Computed values

| Formula | Symmetry | System | experimental value | Functional | Remark | Result |
|---|---|---|---|---|---|---|
| Sc2PCl | Fmmm | at 3 GPa | - | PBEsol | - | electronic DOS in a window of about ±0.2 eV centered on the Fermi energy 0.608 states/eV per atom |
| orthorhombic CaCl2 | No. 58 | - | volume 28.09 Å³/atom (diffraction) | PET-OMAD-S (machine-learned potential) | - | V/N 28 Å^3/atom |
| MgZn2O3 | No. 36 | - | - | PBE | - | cell length a 3.300 Å; lattice constant b 17.05 Å; length of lattice vector c 5.255 Å; calculated density 4.562 g/cm³; average nearest-neighbor distance ⟨dNN⟩ 1.992 Å |
| K2TaNbO6 | P4mm | - | - | LDA | - | V/N 13 Å^3/atom |
| rock-salt NiO | - | - | ordered moment 1.9 μB (rhombohedrally distorted rocksalt, antiferromagnetic, for Ni, 7.7 K, neutron powder diffraction) | LDA | not the ground state | electronic DOS in a window of about ±0.2 eV centered on the Fermi energy 0.885 states/eV per atom; mean magnitude of the group velocity on the Fermi surface 4.278 10⁵ m/s; largest atomic spin magnetic moment 0.007 μB |
| Nb2TaCN2 | No. 156 | - | - | PBEsol | - | electronic DOS in a window of about ±0.2 eV centered on the Fermi energy 0.398 states/eV per atom; orientationally averaged unscreened plasma frequency 3.867 eV; in-plane Drude plasma frequency 4.488 eV; Drude plasma frequency for light polarized along c 2.140 eV; ⟨ρλ⟩ (orientational average) 14.10 10⁻¹⁶ Ω m²; basal-plane ρλ 10.89 10⁻¹⁶ Ω m² |
| Co2NiSi6 | No. 139 | - | - | PBE | - | computed energy band gap 0.0 eV |
| RbNaH2O2 | No. 6 | under uniaxial strain of -2% in the [001] direction | - | SevenNet-0 (machine-learned potential) | - | elastic strain energy 0.648 meV per atom; tension-positive uniaxial stress -0.616 GPa |
| W2Nb2STe7 | Cm | - | - | rev-vdW-DF2 | - | formation energy from the elements -0.3 eV/atom |
| ordered Hf0.5Zr0.5O2 | No. 59 | under biaxial strain of +1.6% in the (001) plane | - | PBE | - | cell length a 3.663 Å; lattice constant b 3.663 Å; length of lattice vector c 10.45 Å; calculated density 7.906 g/cm³; average nearest-neighbor distance ⟨dNN⟩ 2.087 Å; shortest center-to-vertex distance in the Hf coordination polyhedron 2.082 Å |
| ordered Hf0.75Zr0.25O2 | No. 38 | +1.12% shear deformation between [010] and [100] | - | PBEsol | - | computed energy band gap 4.3 eV |
| GaAl5P3Sb3 | No. 8 | - | - | LDA | - | formation energy from the elements -0.3 eV/atom |